HfTi₃Si₂C₆ (P3m1) was studied in PBEsol, where its calculated E_g (direct) equals 0.826 eV.
Within mBJ, Mg₃S₂Se (R3m) is found to have a calculated E_g (direct) of 4.275 eV.
InSiTe₃ (P-31m) (ε_[1-100] = -1.6%, uniaxial) was studied in HSE06+D3, where its calculated E_g (direct) equals 1.286 eV, its strain energy per atom equals 1.830 meV atom⁻¹ and its σ_uniaxial (tensile > 0) equals -1.191 GPa.
Within HSE06, Fr₃CsPt₂H₄ (Amm2) is found to have a calculated E_g (direct) of 2.067 eV.
In₃AlP₃As (Pmm2) (lattice parameters set to Ga₃AlP₃As values) was studied in EV93, where its calculated E_g (direct) equals 1.763 eV.
cadmium cyanamide (CdCN₂) (I-4m2) was studied in M06-SX, where its calculated E_g (direct) equals 4.500 eV.
Within CAM-B3LYP, fluorine (F) (P6₃/m) (at p = 2 GPa) is found to have a calculated E_g (direct) of 10.18 eV.
Within PBEsol, lanthanum lutetium oxide (LaLuO₃) (P6₃/mmc) is found to have a calculated E_g (direct) of 3.192 eV. Experimentally, LaLuO3 (Pnma) has an optical gap of 5.6 eV (at an unstated temperature, on a single crystal).